Calculated properties

compound  space group  system  method  remark  calculated band gap [eV]  expt.
Ga$_3$In$_3$O$_{12}$W  R3  (0001) in-plane biaxial strain of -1%  LDA  -  1.75  -
GaB5N3Sb3  C2  at 3 GPa  PBE+D3(BJ)  -  0.24  -
calcium chloride  Fm-3m  (001) in-plane biaxial strain of +3%  GW (G0W0 from PBE)  -  7.48  unstrained CaCl2 (Pnnm): band gap = 10.5 eV (single crystal, XPS and quantum yield)
GeHg$_2$Se$_4$  I-4  -  GGA-PBEsol  -  0.32  band gap = 1.17 eV (powder, UV-vis diffuse reflectance)
S$_5$SeSn$_2$Ti  P3m1  -  HSE  doubtful: the step to a band edge, which was taken from another method's bands, may not hold here  0.84  -
InN$_2$Sc  R-3m  (10-10) in-plane biaxial strain of +3%  GW (G0W0 from PBE)  -  2.37  -
SnSi3  P-4m2  -  LDA (VWN)  doubtful: the gap is so narrow that the bands may be crossed or inverted  0.11  -
NaBiO2  C2/c  -  HSE  -  2.02  -
Y2Se2HI  Pmm2  -3% biaxial strain in the (010) plane  GGA-PBE  doubtful: so small a gap may close between the k-points  0.08  -
IGZO  R3m  biaxially strained by +1.5% in the (0001) plane, cell otherwise fixed  RPBE  -  1.19  unstrained InGaZnO4 (R-3m): band gap = 3.27 eV (powder, optical gap)
copper aluminum oxide  I-42d  -  GGA-PBE  -  0.00  -
Zr2Nb3C2N3  I4mm  +3% biaxial strain in the (100) plane  GGA-PBE  -  0.00  -
ScGe2SbTe5  P3m1  -0.8% uniaxial strain along [1-100]  LDA  -  0.36  -
tetragonal yttrium oxychloride  P4/nmm  applied [001]–[100] shear of +2.25%  GGA-PBEsol  -  5.14  -
AlNP$_2$Sb$_2$  P3m1  -  GGA-PBEsol  -  0.00  -
LiNaO$_6$TaV  R3  biaxially strained by +2.4% in the (11-20) plane, cell otherwise fixed  GGA-PBE  -  2.18  -
MgNi$_3$O$_4$  R-3m  (11-20) in-plane biaxial strain of -2.4%  GGA-PBEsol  doubtful  0.71  -
N$_6$NbTa$_4$V  P-6  external pressure of 7.5 GPa  GGA-PBEsol  -  0.00  -
CaGa$_2$P$_2$  P6$_3$/mmc  -  HSE06@PBE  -  0.76  -
MoN$_2$Nb  P-3m1  (0001) in-plane biaxial strain of -2%  GGA-PBE  -  0.00  -
SSe$_3$W$_2$  P3m1  -  HSE06@PBE  -  1.24  -
zinc-blende indium phosphide  -  under uniaxial strain of +2% in the [111] direction  GGA-PBEsol  -  0.44  unstrained InP (zincblende, F-43m): band gap = 1.34 eV (300 K, direct)
GeHf$_3$O$_8$  R-3  -  GGA-PBEsol  -  3.52  -
CdLi$_2$Pb  Fm-3m  -  LDA  -  0.00  -